According to DFT-LDA, Al₃P₂As in Pmn2₁ has a hole effective mass (harmonic mean over directions) of 0.397 m_e.

At the r²SCAN-L level, 3R-InAgO₂ ((112̄0) in-plane biaxial strain of +1.6%) shows a computed energy band gap of 0.4 eV. Experiment gives InAgO2 (R-3m) an optical gap of 2.1 eV (from a Tauc plot, at an unstated temperature, by diffuse reflectance, on a powder).

According to GGA-PBEsol, intermetallic AuNi₂In in I4̄m2 has an electronic density of states near the Fermi level (within about 0.2 eV) of 0.594 states/eV per atom, an average vF of 4.627 10⁵ m/s, an isotropic shear modulus μ (Hill approximation) of 41.41 GPa, a Young's modulus (Voigt–Reuss–Hill average) of 114.8 GPa, a single-crystal elastic constant C11 of 193.1 GPa and a single-crystal elastic constant C12 of 165.7 GPa.

According to r²SCAN, TaIr in P4/mmm has an electronic density of states near the Fermi level (within about 0.2 eV) of 0.698 states/eV per atom, an average vF of 6.709 10⁵ m/s, an intraband plasma frequency ωp (isotropic average) of 7.640 eV, an ab-plane unscreened plasma frequency of 7.654 eV, an unscreened plasma frequency along c of 7.611 eV and a (ρλ)_avg over directions of 6.452 10⁻¹⁶ Ω m².